{"formula": "perovskite CoKF3", "expt.": "Debye temperature 435 K (295 K, from elastic constants, VRH average of room-temperature elastic constants of Rousseau et al.)", "xc": "r²SCAN+U", "DOS-weighted average phonon frequency ωav [cm-1]": 221, "equivalent Debye temperature for the first phonon frequency moment [K]": 425, "width of the largest phonon bandgap [cm-1]": 0, "zero-point energy correction [meV atom⁻¹]": 41.2, "cv at 298 K [kJ/(kg K)]": 0.718}
{"formula": "TaGaSr2O6", "sg": "C2/m, no. 12", "xc": "r2SCAN", "average phonon frequency of the Sr atoms [cm-1]": 130, "average phonon frequency of the Ga atoms [cm-1]": 240, "average phonon frequency of the Ta atoms [cm-1]": 191, "average phonon frequency of the O atoms [cm-1]": 418}